compound  symmetry  functional  longitudinal wave velocity vl [km s⁻¹]  transverse sound velocity vt [km s⁻¹]  Debye characteristic temperature [K]  measured
tetradymite-type Sb2Te2Se  R-3m  rVV10  3.16  1.81  182  -
DyCuGe  P63mc  revPBE+D3  4.62  2.77  347  -
W  Im-3m  optB86b-vdW  5.21  2.82  373  longitudinal speed of sound = 5410 m/s (polycrystal, drawn), transverse speed of sound = 2.9 km/s, Debye temperature = 310 K (3-layer polytype, calorimetric, Debye curve fitted where Cm = half of 3R)
L12 YbIn3  -  RPBE  2.85  1.66  183  -
orthorhombic FeSi2  Cmce  PBE+D3  8.63  5.23  749  Debye temperature = 640 K (β)
NiO  Fm-3m  vdW-DF-cx  6.74  3.33  529  longitudinal speed of sound = 6.6 km/s (293 K), transverse speed of sound = 3.68 km/s (293 K), Debye temperature = 595 K (NaCl structure, calorimetric)
hexagonal SmPd2Al3  P6/mmm  SCAN  5.53  3.07  391  -
spinel CuRh2S4  -  SCAN  5.51  2.55  334  -
chalcopyrite CdSnAs2  I-42d  DFT (PBEsol)  3.92  2.07  225  transverse speed of sound = 2.06 km/s, Debye temperature = 228 K (chalcopyrite, ceramic, calorimetric, heat capacity)
spinel MnCr2S4  -  SCAN  6.11  3.19  402  -
cubic YbB6  Pm-3m  vdW-DF3-opt2  6.85  3.78  530  Debye temperature = 265 K (298 K, from elastic constants, derived from measured elastic constants)
B20 FeGe  P213  BLYP  4.83  2.62  362  Debye temperature = 390 K (cubic B20, single crystal, calorimetric, low-temperature specific heat)
cubic K  Im-3m  r2SCAN meta-GGA  2.45  1.17  86.2  longitudinal speed of sound = 2.275 km/s (298 K, quasi-isotropic), transverse speed of sound = 1230 m/s, or 1.23 km/s (bcc), Debye temperature = 90 K (calorimetric)
α-Ti  P63/mmc  vdW-DF-cx  6.20  3.17  412  longitudinal speed of sound = 5.99 km/s (298 K), transverse speed of sound = 3.12 km/s (at room temperature), Debye temperature = 415 K (α, A3)
beta-brass (CuZn)  -  AM05  4.64  2.11  271  Debye temperature = 249 K (β' (CsCl type), Debye model fit to recoilless fraction, Mössbauer recoilless fraction)
hexagonal Co2Al5  P63/mmc  optB86b-vdW  7.47  4.42  609  Debye temperature = 601 K (single crystal, calorimetric, relaxation calorimetry)
211 MAX phase V2AlC  -  AM05  8.65  5.35  773  longitudinal speed of sound = 7.989 km/s (polycrystal, ultrasonic speeds of sound), transverse speed of sound = 4.913 km/s (polycrystal, ultrasonic speeds of sound), Debye temperature = 658 K (polycrystal, calorimetric, low-temperature heat capacity)
GaP  -  rev-vdW-DF2  6.01  3.55  424  longitudinal speed of sound = 6.33 km/s, transverse speed of sound = 3.75 km/s, Debye temperature = 445 K (cubic, 300 K)
tetragonal TlSe  I4/mcm  PBE+D3  2.33  1.29  139  Debye temperature = 180 K (tetragonal)
orthorhombic LuNiC2  Amm2  LAK  5.83  3.38  487  LuNiC2 (monoclinic CDW superstructure, Cm): Debye temperature = 500 K (single crystal, calorimetric, low temperature specific heat)
InSb  -  revPBE  3.35  1.91  187  longitudinal speed of sound = 3.59 km/s (293 K), transverse speed of sound = 1.91 km/s (293 K), Debye temperature = 203 K (zincblende, 300 K)
C15 HfZn2  -  PBE+D3  4.44  2.50  329  Debye temperature = 289 K (cubic Laves phase, MgCu2 type, polycrystal, calorimetric, at 0 K, zero field)
rhombohedral LiSn2As2  R-3m  AM05  3.37  1.88  214  -
tetragonal Y2Fe14B  P42/mnm  DFT (PBEsol)  5.18  3.12  444  Debye temperature = 429 K (298 K)